First-principles data

| Crystal | Symmetry | Case | lab value | Method | Optical dielectric constant |
|---|---|---|---|---|---|
| scheelite-type europium(II) tungstate | - | - | electronic permittivity = 3.24 (scheelite type) | RPBE | 7.72 |
| spinel zinc gallium oxide | - | - | electronic permittivity = 3.78 (single crystal, infrared ellipsometry) | HSE06+D3 | 3.62 |
| wurtzite zinc monoxide | - | - | electronic permittivity = 3.7 | DFT (LDA) | 5.08 |
| monazite-type samarium(III) phosphate | - | at the r2SCAN+D4 geometry | - | DFT (r2SCAN) | 3.32 |
| calcium metavanadate (CaV$_{2}$O$_{6}$) | No. 12 | - | - | HSE06+D3 | 3.59 |
| wurtzite zinc monosulfide | No. 186 | - | ZnS (sphalerite, F-43m): electronic permittivity = 5.2 | revPBE+D3 | 5.74 |
| Bi4Ge3O12 | I-43d | - | electronic permittivity = 4.335 (cubic eulytite, single crystal, 300 K, IR reflectivity) | DFT (PBEsol) | 4.68 |
| lithium metagermanate (Li$_{2}$GeO$_{3}$) | No. 36 | - | - | revPBE | 2.98 |